Compound	Space group	System	Method	Remark	Result	observed
CdI2-type MnI₂	-	-	B3LYP	it relaxed far from the starting structure	ΔH_f -0.94 eV/atom	formation enthalpy = -59.3 kcal/mol (298 K)
cyanospinel K₂Zn(CN)₄	-	-	MS2	-	unit-cell edge length a 12.546 Å	a = 12.57 Å (H1_1 (spinel type), diffraction)
skutterudite CoAs₃	#204	-	r2SCANh	-	stiffness matrix element C33 282 GPa; stiffness matrix element C44 94.5 GPa; stiffness matrix element C66 94.5 GPa	-
C15 HfCo₂	#227	-	DFT-PBE	-	ΔH_f -0.36 eV/atom	formation enthalpy = -118.2 kJ/mol (298 K, direct synthesis calorimetry)
L10 NbIr	-	-	r2SCAN0	-	unit-cell edge length a 2.843 Å; lattice parameter c 3.846 Å	a = 2.85, c = 3.861 Å (diffraction)
BiCuOSe	#129	-	PBE+D3	-	shear modulus (isotropic average) 36.3 GPa; Young's modulus (isotropic average) 95.6 GPa; isotropic Poisson ratio ν 0.316; stiffness matrix element C11 152 GPa; stiffness matrix element C12 68.9 GPa; stiffness matrix element C13 64.4 GPa	Young's modulus = 78.8 GPa (powder, 300 K), Poisson's ratio = 0.25 (298 K)
MgAl2O4 spinel	Fd-3m	on the r2SCAN structure	hybrid DFT (HSE06)	-	calculated band gap 7.17 eV	-
orthorhombic LiInS₂	-	-	PBE0	-	calculated min. direct gap 4.03 eV	band gap = 3.57 eV (orthorhombic wurtzite-type (beta-NaFeO2 type), single crystal, 300 K, optical absorption edge)
spinel HgCr₂S₄	-	-	OFR2	without LO-TO splitting	maximum zone-center phonon frequency (no LO-TO splitting) 385 1/cm	-
K4Nb6O17	Pna21	-	B3LYP	-	calculated min. direct gap 4.60 eV	band gap = 3.4 eV (layered structure)
Pd2Si	P-62m	-	hybrid DFT (HSE06)	-	magnetization M 0.00 μB/atom	-
Mo₂S₃	#11	-	DFT (r2SCAN)	-	magnetization M 0.03 μB/atom	-
MnSiO3	P21/c	-	BLYP	-	stiffness matrix element C33 129 GPa; stiffness matrix element C44 33.4 GPa; stiffness matrix element C66 17.9 GPa	-
C15 MgCu₂	-	-	PBE0	-	volume per atom 14.7 Å3/atom	volume = 14.42 Å³/atom (diffraction)
marcasite-type OsP₂	-	geometry: r2SCAN	DD-r2SCANH with spin-orbit coupling	-	calculated min. direct gap 1.36 eV	-
AuCu3-type YbIn₃	-	-	DFT-PBEsol	-	ΔH_f -0.42 eV/atom	-
Ag2In2GeSe6	Cc	-	rev-vdW-DF2	-	calculated band gap 0.26 eV	optical gap = 1.55 eV (single crystal, 300 K)
tetragonal Mn2B	I4/mcm	-	rev-vdW-DF2	-	volume per atom 8.7 Å3/atom	volume = 9.29 Å³/atom (diffraction)
orthorhombic CaSnO₃	-	-	r2SCAN+D4	-	volume per atom 12.3 Å3/atom	volume = 12.42 Å³/atom (diffraction)
Ni2HfGa	Fm-3m	-	BEEF-vdW	-	unit-cell edge length a 6.109 Å	a = 6.045 Å (diffraction)
wurtzite CdS	P63mc	-	hybrid DFT (HSE06)	the highest polar mode's	TO(Γ) frequency 230 1/cm	zone-centre TO phonon = 228 cm⁻¹ (wurtzite, A1, bulk, Raman spectroscopy)
T′-Nd₂CuO₄	-	-	DFT-PBEsol	-	volume per atom 13.4 Å3/atom	volume = 13.53 Å³/atom (diffraction)
o-SiP	-	-	revPBE	it relaxed far from the starting structure	unit-cell edge length a 3.552 Å; lattice constant b 20.695 Å; lattice parameter c 20.208 Å	a = 3.526, b = 20.563, c = 13.666 Å (single crystal, 293 K, single-crystal X-ray diffraction, on the paper's own axes)
NaBa2Cu3S5	C2/m	-	DFT (LDA)	-	calculated band gap 0.24 eV	-